Simulation summary

According to HSEsol, Mg7RuBe8Si16P32 [P1] has a volume per atom of 18.2 Å³/atom.
According to DFT (r2SCAN), FeZr₂Ge₂ [C2/m] has a volume per atom of 17.3 Å³/atom.
At the DFT (r2SCAN) level, ordered ScTe₀.₂Se₀.₈ [Immm] shows a volume per atom of 21.4 Å³/atom.
At the DFT (r2SCAN) level, Rh₄CaNaGe₄ [P4/mmm] shows a volume per atom of 17.8 Å³/atom.
At the DFT (r2SCAN) level, Zr2Ta3Ga2Ge2 [P21/c] shows a volume per atom of 17.5 Å³/atom.
According to HSEsol, PbMg12Zn11Se24 [Pm] has a volume per atom of 24.6 Å³/atom.
According to hybrid DFT (HSE06), karrooite (MgTi2O5) [Cmcm] has a volume per atom of 11.3 Å³/atom. When it is measured, the volume is 11.37 Å³/atom (diffraction).
At the r2SCAN+rVV10 level, Hf₃Te₂ [I4/mmm] (treated as non-magnetic) shows a volume per atom of 24.8 Å³/atom.
At the r2SCAN+rVV10 level, In₂BiTe₄ [I4/m] shows a volume per atom of 35.8 Å³/atom.
According to DFT (r2SCAN), Cr₂La₃N₆ [I4/mmm] has a volume per atom of 13.5 Å³/atom.
According to r2SCAN+rVV10, UHg₂O₄ [P1̄] (treated as non-magnetic) has a volume per atom of 16.5 Å³/atom.
At the DFT (r2SCAN) level, Pd₃CaSi₂ [C2/m] shows a volume per atom of 16.8 Å³/atom.
According to rev-vdW-DF2, InScS₃ [Cmc2₁] has a volume per atom of 23.3 Å³/atom.
According to r2SCAN+U, tetragonal CoLa₂O₄ [I4/mmm] has a volume per atom of 13.7 Å³/atom. Experiment gives CoLa2O4 (Cmce) a volume of 13.50 Å³/atom (diffraction).
At the DFT (r2SCAN) level, KBa2Nb3O9 [P-3m1] shows a volume per atom of 13.4 Å³/atom.
According to DFT (r2SCAN), Al₂Fe₃Si [P3̄m1] has a volume per atom of 11.2 Å³/atom.